r2SCAN meta-GGA run on Mo6 S8 Sb1 (R-3) finished: optical absorption per unit volume of a small spherical particle in water between 400 and 700 nm = 8.1 μm²/μm³, optical absorption per unit volume of a small spherical particle in water between 700 and 1350 nm = 5.4 μm²/μm³
r2SCAN meta-GGA run on Au2 Ge1 Sr2 (C2/m) finished: cell volume per atom = 27.4 Å³/atom
HSE06 hybrid DFT run on La3CuSiSe7 (P63) finished: calculated Eg (direct) = 2.50 eV, calculated band gap with SOC = 2.19 eV
r2SCAN meta-GGA run on Mo1 P1 Zr1 (P-62m) finished: elastic shear modulus = 121 GPa, Young's modulus (Y) = 303 GPa, negative ratio of transverse to axial strain = 0.25, mass density = 7.57 g/cm³, bulk modulus = 206 GPa, universal anisotropy = 0.07
r²SCAN+rVV10 run on Au1 La5 S4 (C2/m) finished: formation energy = -2.10 eV per atom
r2SCAN meta-GGA run on Ga1 In2 Y1 (P4/mmm) finished: Vzz(Y) = 1.61 ×10²¹ V/m², electric field gradient asymmetry η at the yttrium nucleus = 0.00, Vzz(In) = 10.7 ×10²¹ V/m², electric field gradient asymmetry η at the indium nucleus = 0.28, magnitude of CQ(In) = 200 MHz, highest pure quadrupole resonance frequency of indium = 33.2 MHz
HSE06 hybrid DFT run on Gd4TiO4Se4 (C2/m) finished: calculated Eg (direct) = 1.39 eV [measured: band gap 0.38 eV (polycrystal, transport gap)]
r2SCAN meta-GGA run on Al1 Cu1 N2 Ti4 (P-6m2) finished: magnitude of CQ(Al) = 14.2 MHz, highest pure quadrupole resonance frequency of aluminum = 4.26 MHz, Vzz(N) = 0.02 ×10²¹ V/m²